Q: What does r2SCAN+rVV10 give for PbZnIn2Se4 (I222, #23)?
A: The volume is 25 Å3/atom.

In the lab, Sr2CuFeO3S (P4/nmm) shows an ordered moment of 3.42 μB (for Fe, 1.5 K, neutron powder diffraction).
Q: What does r²SCAN give for Sr2CuFeO3S (P4/nmm, #129)?
A: The maximum local magnetic moment is 3.61 μB, the volume magnetization μ0M is 0.00 T and the ferromagnetic stabilization energy relative to the lowest competing magnetic order is -260 meV per magnetic atom.

Task: estimate the PBE result for CuBeAlS3 (C222, #21).
Answer: volume 17 Å3/atom

Measurements on KLaTiO4 (P4/nmm) find a band gap of 4.09 eV (powder).
Task: estimate the HSE06 result for KLaTiO4 (P21/m).
Answer: theoretical minimum direct energy gap 5.37 eV

Task: estimate the PBE result for Ga3O3(PO4) (R3m, #160).
Answer: magnetic moment per atom 0.0 μ_B/atom

Q: What does r²SCAN give for ThVB4 (Cmmm, #65)?
A: The magnetic moment per atom is 0.0 μ_B/atom.

Task: estimate the r²SCAN result for CoRhO2 (R-3m, #166).
Answer: volume 10 Å3/atom

Q: What does r2SCAN+rVV10 give for KAuTe (Pmma, #51)?
A: The ΔHf is -0.7 eV per atom.

Experiment gives LaPtBN (P4/nmm) a band gap of 0 eV (a metal, no gap).
Q: What does PBE give for LaPtBN (P4/nmm, #129)?
A: The theoretical energy gap is 0.0 eV.

Task: estimate the r2SCAN+rVV10 result for CuSe2Br (P21/c, #14).
Answer: density ρ 5.00 g/cm³, energy relative to competing phases -23 meV atom⁻¹ and cohesive energy per atom 2.99 eV per atom

Task: estimate the HSEsol result for BaZnOTe (Cmcm, #63).
Answer: volume 23 Å3/atom

Task: estimate the r²SCAN result for AcMgTl2 (Fm-3m, #225).
Answer: density ρ 9.23 g/cm³, energy relative to competing phases 59 meV atom⁻¹, cohesive energy per atom 2.69 eV per atom and electronic density of states at the Fermi level N(EF) 0.47 per eV per atom